Simulation summary

1. Zr4SiGe3 (Pm): PET-MAD-S 1.6 (machine-learned potential) cell volume per atom 18.6 Å3/atom
2. InK$_2$F$_5$ (P4/mmm): PBEsol cell volume per atom 19.7 Å3/atom
3. MoVN (P4/nmm): rVV10 cell volume per atom 11.4 Å3/atom
4. ordered PbS$_{0.5}$Se$_{0.5}$ (C2/m): PET-OMAD-S (machine-learned potential) cell volume per atom 27.1 Å3/atom
5. Ni$_6$ZnTi (Cmmm): r2SCAN+rVV10 cell volume per atom 11.1 Å3/atom
6. CaB$_2$SiS$_6$ (P1): MACE-MPA-0 (machine-learned potential) cell volume per atom 18.6 Å3/atom
7. ordered VSi$_{0.25}$Ge$_{0.75}$ (R3): PBEsol cell volume per atom 13.7 Å3/atom
8. Zn5Se4Te (I-4m2), -1% biaxial strain in the (100) plane: Stillinger-Weber (force field) cell volume per atom 23.7 Å3/atom
9. GaAgZr (P6$_3$/mmc): r2SCAN+rVV10 cell volume per atom 18.1 Å3/atom
10. NiSn (P63/mmc): HISS cell volume per atom 16.6 Å3/atom [experimental value: volume 18.18 Å³/atom (diffraction)]
11. ScAg$_2$NaCl$_6$ (R$\bar{3}$), +2% uniaxial strain along [1-100]: HSE06 cell volume per atom 24.8 Å3/atom
12. CuNiRhZr (Pmmm), +3% uniaxial strain along [001]: HSE06 cell volume per atom 14.2 Å3/atom